Calculated properties

Crystal & Space group & System & expt. & Method & Theoretical band gap E$_{g}$ [eV] \\
\hline
cubic AlTaO$_{4}$ (aluminum tantalate) & F$\bar{4}$3m & with the lattice vectors of GaTaO$_{4}$ & - & HSE06 hybrid DFT & 6.36 \\
orthorhombic Sn$_{2}$RbCsF$_{6}$ & Amm2 & - & - & r2SCAN meta-GGA & 2.88 \\
MgK$_2$ZnF$_6$ & Fm$\bar{3}$m & - & - & rSCAN & 6.54 \\
rhombohedral Zn$_{4}$MgS$_{3}$Se$_{2}$ & R3m & - & - & HSE06 hybrid DFT & 2.68 \\
tetragonal ordered GaP$_{0.2}$As$_{0.8}$ & I$\bar{4}$m2 & +0.8% (001) biaxial strain & unstrained GaP0.2As0.8 (alloy, F-43m): band gap 1.65 eV (300 K, direct, electroreflectance) & HSE06 hybrid DFT & 1.41 \\
B3 beryllium sulfide & - & +1% uniaxial deformation along [110] & unstrained BeS (F-43m): band gap 5.5 eV & HSE12s & 4.05 \\
tetragonal Zn$_{2}$PdBaSi & I4mm & applied [110]–[001] shear of +1.5% & - & HSE06 hybrid DFT & 0.00 \\
monoclinic GaInSc$_{2}$N$_{4}$ & P2/m & - & - & SCAN & 2.00 \\
SrMgAg2Si2 & C2/m & - & - & HSE06 hybrid DFT & 0.00 \\
Ag2InGaSSe3 & P1 & - & - & GGA-PBEsol & 0.21 \\
hexagonal Ga$_{2}$Ni$_{3}$Ba & P6/mmm & - & - & HSE06 hybrid DFT & 0.00 \\
monoclinic Ge$_{4}$SSe$_{2}$Te & P2/m & - & - & M06-SX & 0.19 \\
cubic GaAuLi$_{2}$ & F$\bar{4}$3m & - & - & HSE06 hybrid DFT & 0.00 \\
orthorhombic BaSeBr & Immm & -4.5% uniaxial deformation along [010] & - & B3PW91 & 2.78 \\
rhombohedral Bi2Te3 & R-3m & -1.5% uniaxial strain along [11-20] & unstrained Bi2Te3 (rhombohedral tetradymite, R-3m): band gap 0.17 eV & HSE06+D3(BJ) & 0.60 \\
cubic AuLaNaSb & F$\bar{4}$3m & with the lattice vectors of NaLaAuBi & - & HSE06 hybrid DFT & 0.48 \\